Calculated properties

Compound & Symmetry & Case & experiment & Theory & Remark & Formation energy [eV atom⁻¹] \\
\hline
PtPdGe$_{2}$ & No. 26 & - & - & BLYP & doubtful: it includes the strain energy of another functional's geometry & -0.20 \\
Sr$_{4}$As$_{2}$O & No. 139 & - & - & PBE & doubtful: it includes the strain energy of another functional's geometry & -1.58 \\
ZrTa$_{2}$C$_{3}$ & No. 139 & - & - & PBEsol & - & -0.77 \\
InGaAlSb$_{3}$ & No. 44 & - & - & PET-OMat-S+D3(BJ) (machine-learned potential) & - & -0.05 \\
ZrTe$_{5}$ (zirconium pentatelluride) & No. 63 & two-dimensional crystal, 1 monolayer & - & PET-MAD-S 1.6+D3(BJ) (machine-learned potential) & - & -0.51 \\
NdGaO$_{3}$ (neodymium gallate) & No. 167 & - & - & PBEsol & - & -2.71 \\
CuAl2-type Zr$_{2}$Fe & - & - & - & PBE & doubtful: it includes the strain energy of another functional's geometry & -0.15 \\
HAlO2 & Pa-3 & - & HAlO2 (boehmite, Cmcm): formation enthalpy -985.3 kJ/mol, or -2.5531 eV/atom (298.15 K) & r²SCAN & doubtful: it includes the strain energy of another functional's geometry & -2.36 \\
W$_{2}$MoS$_{8}$O & No. 65 & - & - & PBE & - & -0.13 \\
In$_{4}$ScAlAs$_{6}$ & No. 156 & - & - & PBEsol & doubtful & -0.32 \\
NiClBr & No. 160 & - & - & r²SCAN & doubtful: it includes the strain energy of another functional's geometry & -0.92 \\
TaAsP & No. 12 & - & - & r2SCAN+rVV10 & doubtful: it includes the strain energy of another functional's geometry & -0.65 \\
monoclinic sodium hydroxide & - & - & NaOH (α, Cmcm): formation enthalpy -426.6 kJ/mol, or -1.474 eV/atom (298 K) & PBE+D4 & doubtful: it includes the strain energy of another functional's geometry & -1.37 \\
Sb$_{2}$Te$_{3}$ (antimony telluride) & No. 166 & two-dimensional crystal, 1 monolayer & - & r2SCAN+D4 & doubtful: it includes the strain energy of another functional's geometry & -0.08 \\
Ta$_{2}$Nb$_{4}$HgSn & No. 6 & - & - & SevenNet-l3i5 (machine-learned potential) & - & 0.00 \\
zincblende boron phosphide & - & - & formation enthalpy -115 kJ/mol (give or take 0.024, from β-rhombohedral boron and white phosphorus, at 298 K, by fluorine combustion calorimetry) & r2SCAN+rVV10 & - & -0.50 \\
SnSi$_{2}$Ge$_{3}$ & No. 31 & - & - & PET-OMAD-S (machine-learned potential) & - & 0.05 \\
rocksalt tin selenide & - & - & SnSe (SOL-B): formation enthalpy -22.6 kcal/mol (298 K) & LAK & doubtful: it includes the strain energy of another functional's geometry & -0.27 \\
PtAuGe$_{8}$ & No. 21 & - & - & PBE & doubtful: it includes the strain energy of another functional's geometry & 0.02 \\
delta-tungsten mononitride & No. 187 & - & formation enthalpy -24.5 kJ/mol (δ, WC-type, 298 K) & PBE & - & -0.08 \\
Cd3Hg2S3Se2 & R3m & - & - & r²SCAN & - & -0.57 \\
Mg$_{2}$SiGeO$_{6}$ & No. 8 & - & - & WC & doubtful: it includes the strain energy of another functional's geometry & -2.48 \\
K2ClBr & P4/mmm & - & - & WC & doubtful: it includes the strain energy of another functional's geometry & -1.91 \\
VNbCN & No. 156 & - & - & PBEsol & - & -0.75 \\